First-principles data

Calculations on ScIr2Ga4 (R-3m) with r2SCAN+D3(BJ)+SOC yield a V/N of 15.8 Å³ per atom. Calculations on Nb6WRh (I4/mmm) with PET-OMAD-S (machine-learned potential) yield a V/N of 16.8 Å³ per atom. Calculations on TaMoRuPt (Pmmm) with r²SCAN yield a V/N of 15.3 Å³ per atom. With PET-OMAD-S (machine-learned potential), we obtain for Y2PtSi (Amm2) a V/N of 21.7 Å³ per atom. Calculations on CoNiSi (Pnma) with MACE-MPA-0 (machine-learned potential) yield a V/N of 10.7 Å³ per atom. Calculations on TiCrIrZn (F-43m) with GGA-PBEsol yield a V/N of 13.8 Å³ per atom. Calculations on Sc5SiSe2S3 (C2/m) with GGA-PBEsol yield a V/N of 19.9 Å³ per atom. Calculations on CrGaSe3 (Cmc21) with vdW-DF2 yield a V/N of 25.2 Å³ per atom. When CrGaSe3 (Pnma) is measured, the volume is 23.41 Å³/atom (diffraction). Calculations on SrMn2C2 (I4/mmm) with SevenNet-l3i5 (machine-learned potential) yield a V/N of 13.1 Å³ per atom. Calculations on A15 Ta3Sn with optB88-vdW yield a V/N of 18.8 Å³ per atom. Experiment gives it a volume of 18.36 Å³/atom (diffraction). With MACE-MPA-0 (machine-learned potential), we obtain for ZrTa2AlC4 (P1) a V/N of 11.4 Å³ per atom. Calculations on Ti (Im-3m) with PET-OMat-S (machine-learned potential) yield a V/N of 17.2 Å³ per atom. Experimentally, it has a volume of 17.68 Å³/atom (298 K, diffraction). Calculations on CrRu (Pm-3m) with GGA-PBEsol yield a V/N of 12.7 Å³ per atom. Calculations on CuCd2AlSe4 (I-4) with B3PW91 yield a V/N of 25.4 Å³ per atom. With MACE-MPA-0 (machine-learned potential), we obtain for ZnCdHg2Te4 (P-42m) a V/N of 35.1 Å³ per atom. Calculations on cubic antiperovskite Ca3GeO with r²SCAN yield a V/N of 21.0 Å³ per atom. As measured, it has a volume of 21.14 Å³/atom (diffraction). Calculations on Ti2Nb2MoNi (P4mm) with GGA-PBEsol yield a V/N of 15.4 Å³ per atom. Calculations on SrMgAu (Pnma) with GGA-PBEsol yield a V/N of 25.6 Å³ per atom. Calculations on RaTe (Fm-3m) with PET-MAD-S 1.6 (machine-learned potential) yield a V/N of 48.1 Å³ per atom. Calculations on RbAg2AuSe2 (C2/m) with SG4 yield a V/N of 29.6 Å³ per atom. Calculations on D019 Ni3Al with GGA-PBEsol yield a V/N of 10.9 Å³ per atom. With r²SCAN, we obtain for Cu4ZnCdAl2Te8 (Amm2) a V/N of 27.8 Å³ per atom. Calculations on TaW2Mo (Immm) with r2SCAN+SOC yield a V/N of 16.3 Å³ per atom. Calculations on Mg6Ir2Ag (P-3m1) with GGA-PBEsol yield a V/N of 16.9 Å³ per atom. Calculations on PdCuSn (I4/mmm) with GGA-PBEsol yield a V/N of 16.3 Å³ per atom. With rVV10, we obtain for Ag2HfCl6 (P-31m) a V/N of 25.6 Å³ per atom. Calculations on GaAlTeS (P3m1) with r2SCAN+D3(BJ) yield a V/N of 25.9 Å³ per atom. Calculations on rocksalt MgTe with DFT-LDA yield a V/N of 25.9 Å³ per atom. Experiment gives MgTe (P63mc) a volume of 33.00 Å³/atom (diffraction). Calculations on GaAl2P3 (P31m) with r2SCAN+D3(BJ)-ATM yield a V/N of 20.3 Å³ per atom. With PET-MAD-S 1.6 (machine-learned potential), we obtain for Sc2AlIn3N6 (P31m) a V/N of 14.2 Å³ per atom. With r²SCAN, we obtain for CoNiSi2 (P21) a V/N of 10.8 Å³ per atom. Calculations on Mg2ZnN2 (I4/mmm) with GGA-PBEsol yield a V/N of 11.9 Å³ per atom.